Calculations on a neutral H vacancy (V_H) (next to 1 Ca, 1 H and 2 Mg) in CaMg3H8 (Immm) (24-atom simulation cell) with DFT-r2SCAN yield a mean outward NN displacement Δr around the defect of 0.024 angstrom and a largest displacement magnitude among host-lattice atoms of 0.190 angstrom.

With DFT-PBEsol, we obtain for a Bi atom occupying a Nb lattice site (Bi_Nb) in Nb2CN (P-3m1) (+2% biaxial strain in the (0001) plane, 1/18 doping) a unit-cell parameter a of 3.073 angstrom, a cell parameter along the c axis of 5.421 angstrom, a ⟨d_NN⟩ (dopant site, 6-fold coordination) of 2.416 angstrom and a volume change per atom of 0.981 %.

Calculations on CdZn2Se3 (P3m1) with PBE+D3(BJ) (remark: doubtful: it includes the strain energy of another functional's geometry) yield an enthalpy of formation of -0.6 eV per atom.

With RPBE+D3, we obtain for the (10-10) surface of wurtzite CdTe (P63mc) (11.9 Å film) an E_vac − E_CBM of 3.8 eV. Measurements on CdTe (zinc blende, F-43m) find an electron affinity of 4.3 eV.

With DFT-PBEsol, we obtain for Th3ScAs4 (Pm-3m) an isotropic aggregate V_S of 2.419 km s⁻¹ and a Debye temperature Θ_D from the average sound velocity of 273.9 K.

Calculations on ordered Sn0.5Si0.5C (R3m) with PET-OMAD-S (machine-learned potential) yield a Voigt–Reuss–Hill shear modulus of 107.3 GPa and a VRH Young's modulus of 264.1 GPa.

Calculations on the (10-10) facet of Zr2BC (R-3m) (3.9 Å thick film) with PET-OMat-S (machine-learned potential) yield a γ_surf of 2.5 J/m^2.

With CHGNet 0.3.0+D3(BJ) (machine-learned potential), we obtain for a sheet of antimony tritelluride (Sb2Te3) (R-3m) (1 monolayer) a cleavage energy of 0.4 J/m^2.

Calculations on the (100) facet of ordered Zr0.5Ti0.5Si (Pmn2_1) (5.6 Å thick film) with DFT (LDA) yield a γ_surf of 2.2 J/m^2.

With DFT-PBEsol, we obtain for a neutral S-on-W antisite (S_W) (next to 5 S and 1 Se) in a sheet of W2MoS5Se (27-atom simulation cell) a calculated energy of the lowest unoccupied state relative to the highest occupied state of 0.380 eV.

Calculations on the (10-10) facet of magnesium telluride (MgTe) (P6_3mc) (8.0 Å thick film) with DFT-PBE yield an E_vac − E_CBM of 3.7 eV.

With DFT-PBE, we obtain for NaCd3 (Fm-3m) an atomic volume of 23 Å3/atom.

Calculations on the (010) facet of Rb2Pd3Se4 (Fddd) (11.1 Å thick film) with DFT-PBE yield a calculated E_g of 0.0 eV.

With DFT-PBE, we obtain for Ag substituting for Ru in marcasite-type RuSb2 (Pnnm) (1 in 8) (remark: doubtful: the moment doesn't fit the electron count, so bands are partly filled on this k-mesh) a total spin moment m_s of the cell of 0.516 μ_B and a max. atomic spin moment m_s of 0.150 μ_B.

Calculations on the (010) facet of Ge2BiSbTe5 (Cm) (12.3 Å thick film) with DFT-r2SCAN yield a calculated E_g of 0.7 eV.

Calculations on Bi4SeS3Cl4 (Pm) with PBE+D3(BJ) yield a calculated density of 6.171 g cm⁻³, a ⟨d_NN⟩ of 2.752 angstrom, a unit-cell parameter a of 7.725 angstrom, a lattice parameter b of 3.999 angstrom, a cell parameter along the c axis of 10.04 angstrom and a lattice angle β of the conventional cell of 90.70 degrees.

With DFT-PBEsol, we obtain for Mo4GaS8 (F-43m) a magnetic moment per atom of 0.0 μB/atom.

Calculations on niobium diboride (NbB2) (Cmmm) with LAK yield a calculated E_g of 0.0 eV. In the lab, NbB2 (P6/mmm) shows a band gap of 0 eV (a metal, no gap).

With DFT-PBE, we obtain for the (10-10) facet of palladium ditelluride (PdTe2) (P-3m1) (17.5 Å thick film) (remark: doubtful: it includes the strain energy of another functional's geometry) a γ_surf of 0.3 J/m^2.

With r2SCAN+D3(BJ)-ATM, we obtain for ordered Sc0.5In0.5N (P3m1) (remark: doubtful) a harmonic mean of the directional hole effective masses of 0.586 mₑ.

With DFT (LDA), we obtain for a sheet of In2SeS (P3m1) (3 layers) a calculated E_g (direct) of 0.795 eV.

Calculations on dicopper oxide (Cu2O) (P4_2/nnm) (ε_biaxial = -1.5%, strain plane (001)) with DFT-PBEsol yield a unit-cell parameter a of 4.169 angstrom and a cell parameter along the c axis of 4.316 angstrom.

With DFT-PBE, we obtain for the (100) surface of RuPdNiSi6 (I4mm) (7.8 Å film) an average DOS within approximately ±0.2 eV of the Fermi level of 0.279 states/eV per atom.

With LAK, we obtain for ordered Co2Hf0.5Zr0.5Si2 (Cmmm) a calculated E_g of 0.0 eV.

Calculations on the (11-20) facet of NiCdZnSn (P3m1) (4.2 Å thick film) with DFT-PBE (remark: doubtful) yield an average DOS within approximately ±0.2 eV of the Fermi level of 0.433 states/eV per atom.

With DFT (LDA), we obtain for a neutral O vacancy (next to 2 Ta) in K3Ta2NbO9 (P-3m1) (30-atom cell, from the pure elements) (remark: doubtful: it includes the strain energy of another functional's geometry) a formation energy E_f of 6.2 eV.

Calculations on the (100) facet of YScN2 (P4/nmm) (6.7 Å thick film) with DFT-PBE yield a γ_surf of 2.0 J/m^2.

Calculations on a Si atom occupying a P lattice site (Si_P) in ordered In0.5Ga0.5P0.5Sb0.5 (P3m1) (with 25% silicon and -2.4% equibiaxial strain parallel to (0001) in the ordered crystal's frame) with DFT-PBE yield a unit-cell parameter a of 4.187 angstrom, a cell parameter along the c axis of 7.226 angstrom, a ⟨d_NN⟩ (dopant site, 4-fold coordination) of 2.506 angstrom and a volume change per atom of 1.217 %.

Calculations on the (100) facet of ε-Au3In (7.1 Å thick film) with PET-MAD-S 1.6 (machine-learned potential) yield a γ_surf of 0.7 J/m^2.

With MACE-MPA-0 (machine-learned potential), we obtain for a neutral Si-on-C antisite (Si_C) in carborundum (SiC) (P6_3/mmc) (36-atom cell, Si-rich growth conditions) a formation energy E_f of 4.3 eV.

With DFT-r2SCAN, we obtain for Ba2SrHfTi2O9 (Cmmm) an atomic volume of 13 Å3/atom.

With DFT-PBE, we obtain for Mg2AsI (R3m) a calculated E_g of 0.8 eV.